Simulation summary

According to a learned potential, at 300 K with vibrations, on a structure that the potential relaxed and DFT didn't, Cs3NaPb8O18 (space group No. 166) has a MLIP atomic volume at 300 K with phonon contributions of 20.55 Å³/atom.

At the a learned potential, at 300 K with vibrations, on a structure that the potential relaxed and DFT didn't level, ReOs6 (space group No. 62) shows a MLIP atomic volume at 300 K with phonon contributions of 14.07 Å³/atom.

At the a learned potential, at 300 K with vibrations, on a structure that the potential relaxed and DFT didn't level, Sr2Cr(BO3)2 (space group C2/m) shows a MLIP atomic volume at 300 K with phonon contributions of 11.88 Å³/atom.

According to a learned potential, at 300 K with vibrations, on a structure that the potential relaxed and DFT didn't, Sc4Hf3Os5 (space group P4/mmm) has a MLIP atomic volume at 300 K with phonon contributions of 18.39 Å³/atom.

At the a learned potential, at 300 K with vibrations, on a structure that the potential relaxed and DFT didn't level, Mn2S3O12 (space group P212121) shows a MLIP atomic volume at 300 K with phonon contributions of 13.10 Å³/atom.

According to a learned potential, at 300 K with vibrations, on a structure that the potential relaxed and DFT didn't, MgGe2F6 (space group No. 14) has a MLIP atomic volume at 300 K with phonon contributions of 18.70 Å³/atom.

At the a learned potential, at 300 K with vibrations, on a structure that the potential relaxed and DFT didn't level, Cs2S (space group Fm-3m) shows a MLIP atomic volume at 300 K with phonon contributions of 44.39 Å³/atom. In experiments on Cs2S (Pnma), the volume is 39.93 Å³/atom (diffraction).

According to a learned potential, at 300 K with vibrations, on a structure that the potential relaxed and DFT didn't, ZnMoO4 (space group Fd-3m) has a MLIP atomic volume at 300 K with phonon contributions of 13.16 Å³/atom. In experiments on ZnMoO4 (P-1), the volume is 14.27 Å³/atom (diffraction).

According to a learned potential, at 300 K with vibrations, on a structure that the potential relaxed and DFT didn't, NiPtAl3 (space group No. 164) has a MLIP atomic volume at 300 K with phonon contributions of 14.89 Å³/atom.

According to a learned potential, at 300 K with vibrations, on a structure that the potential relaxed and DFT didn't, Sc4Ru7SiAs5 (space group No. 107) has a MLIP atomic volume at 300 K with phonon contributions of 15.45 Å³/atom.

According to a learned potential, at 300 K with vibrations, on a structure that the potential relaxed and DFT didn't, silicon diphosphide (SiP2) (space group No. 26) has a MLIP atomic volume at 300 K with phonon contributions of 20.91 Å³/atom. In experiments on SiP2 (Pa-3), the volume is 15.36 Å³/atom (diffraction).

According to a learned potential, at 300 K with vibrations, on a structure that the potential relaxed and DFT didn't, Na2CdO2 (space group No. 33) has a MLIP atomic volume at 300 K with phonon contributions of 14.47 Å³/atom.

According to a learned potential, at 300 K with vibrations, on a structure that the potential relaxed and DFT didn't, Cs4I3Cl (space group No. 123) has a MLIP atomic volume at 300 K with phonon contributions of 44.26 Å³/atom.

At the a learned potential, at 300 K with vibrations, on a structure that the potential relaxed and DFT didn't level, RbKPtC2 (space group P21/m) shows a MLIP atomic volume at 300 K with phonon contributions of 24.90 Å³/atom.